Simulation summary

When chalcopyrite CuAlTe2 is calculated with HSE06 hybrid DFT, the computed largest energy gap near the Fermi level is 2.222 eV and the computed electronic gap between occupied and empty levels is 2.222 eV. Experiment gives CuAlTe2 (I-42d) a band gap of 2.06 eV.

We ran DFT (PBEsol) on In6WO12 (R-3) and found that its computed largest energy gap near the Fermi level is 2.006 eV and its computed electronic gap between occupied and empty levels is 2.006 eV.

When a Sn(Si) center (site 2 of 2) in Mg3Y2Si3N8 (Pm) (1 in 6) is calculated with HSE06 hybrid DFT, the computed largest energy gap near the Fermi level is 2.367 eV and the computed electronic gap between occupied and empty levels is 2.367 eV.

We ran CAM-B3LYP+SOC on a Se(S) center (next to 4 Cd and 2 Mg) in ordered Mg0.5Cd0.5S (Pmmn) (1 in 16) and found that its computed largest energy gap near the Fermi level is 4.659 eV and its computed electronic gap between occupied and empty levels is 4.659 eV.

We ran HSE06 hybrid DFT on a Ni(Ag) center in RbAgZnSe2 (C2/m) (1 in 6) (remark: doubtful) and found that its computed largest energy gap near the Fermi level is 2.331 eV.

When a neutral Rb(i) center in RbNaAgSb (P2_1/m) (32-atom cell) is calculated with HSE06 hybrid DFT, the computed largest energy gap near the Fermi level is 1.069 eV and the computed electronic gap between occupied and empty levels is 0.000 eV.

We ran HSE06 hybrid DFT on a Pd(Cd) center in Cd2GeAs4 (Pnma) (1 in 8) (remark: doubtful) and found that its computed largest energy gap near the Fermi level is 0.353 eV and its computed electronic gap between occupied and empty levels is 0.353 eV.

We ran r2SCAN+D3(BJ)-ATM on Ga2GeO5 (Pnnm) and found that its computed largest energy gap near the Fermi level is 3.318 eV and its computed electronic gap between occupied and empty levels is 3.318 eV.

We ran HSE06 hybrid DFT on GeSb2Te4 (R3m) and found that its computed largest energy gap near the Fermi level is 0.414 eV and its computed electronic gap between occupied and empty levels is 0.414 eV.

When Sn2Si4C5Ge (P2) is calculated with r2SCAN+D3(BJ)-ATM, the computed largest energy gap near the Fermi level is 0.586 eV and the computed electronic gap between occupied and empty levels is 0.586 eV.

When MgSc2MoO6 (R3) is calculated with DFT-LDA, the computed largest energy gap near the Fermi level is 2.705 eV and the computed electronic gap between occupied and empty levels is 0.000 eV.

We ran HSE06 hybrid DFT on a neutral V(S) center (site 1 of 3) in a sheet of Bi5SbS3Te6 (30-atom cell) (remark: doubtful: the cells may differ in a second way, such as a distortion that only some of them made, so their differences needn't come from the stated change) and found that its computed largest energy gap near the Fermi level is 1.120 eV and its computed electronic gap between occupied and empty levels is 1.120 eV.

We ran HSE06 hybrid DFT on a Sr(Ba) center in BaGaBO3F2 (P6_3/m) (1 in 6) and found that its computed largest energy gap near the Fermi level is 7.189 eV and its computed electronic gap between occupied and empty levels is 7.189 eV.

We ran HSEsol on a neutral V(Br) center in a sheet of YBr3 (32-atom cell) (remark: doubtful: the cell's symmetry or starting geometry may have kept it from a lower structure) and found that its computed largest energy gap near the Fermi level is 4.672 eV and its largest on-site spin moment is 0.119 μB.

We ran HSE06 hybrid DFT on a neutral Si(Sn) center in ordered Sn0.1Si0.9 (I-4) (40-atom cell) and found that its computed largest energy gap near the Fermi level is 1.157 eV and its computed electronic gap between occupied and empty levels is 1.157 eV.

When W3MoSe5Te3 (P1) is calculated with HSE06 hybrid DFT, the computed largest energy gap near the Fermi level is 1.362 eV and the computed electronic gap between occupied and empty levels is 1.362 eV.

When RbKAlF5 (Pmmm) is calculated with HISS+SOC, the computed largest energy gap near the Fermi level is 9.585 eV and the computed electronic gap between occupied and empty levels is 9.585 eV.

When a neutral S vacancy (site 2 of 4) in a sheet of SnPt3S8 (36-atom cell) is calculated with HSE03+SOC, the computed largest energy gap near the Fermi level is 1.049 eV and the computed electronic gap between occupied and empty levels is 1.049 eV.

We ran HSE06 hybrid DFT on Al6As5Sb (C222) and found that its computed largest energy gap near the Fermi level is 1.859 eV and its computed electronic gap between occupied and empty levels is 1.859 eV.

When InGa5Al2N8 (Cm) is calculated with HISS+SOC, the computed largest energy gap near the Fermi level is 4.058 eV and the computed electronic gap between occupied and empty levels is 4.058 eV.

When a vanadium substitutional on molybdenum in double perovskite Sr2CaMoO6 (1 in 4) is calculated with r2SCAN0, the computed largest energy gap near the Fermi level is 2.522 eV, the computed electronic gap between occupied and empty levels is 1.857 eV, the total spin magnetic moment of the cell is 1 μB and the largest on-site spin moment is 0.286 μB. In experiments on undoped Sr2CaMoO6 (P21/c), the band gap is 2.7 eV (powder, diffuse reflectance).

When InAl3P3As (Pmm2) is calculated with r2SCAN meta-GGA, the computed largest energy gap near the Fermi level is 1.718 eV and the computed electronic gap between occupied and empty levels is 1.718 eV.

We ran AM05 on a Zn(Hg) center (site 2 of 2) in MgCdHgS3 (Cm) (1 in 4) and found that its computed largest energy gap near the Fermi level is 1.383 eV and its computed electronic gap between occupied and empty levels is 1.383 eV.

When a P(S) center in Cs2PdS2 (Immm) (1 in 14) is calculated with HSE06 hybrid DFT, the computed largest energy gap near the Fermi level is 1.220 eV, the computed electronic gap between occupied and empty levels is 1.220 eV, the total spin magnetic moment of the cell is 1 μB and the largest on-site spin moment is 0.362 μB.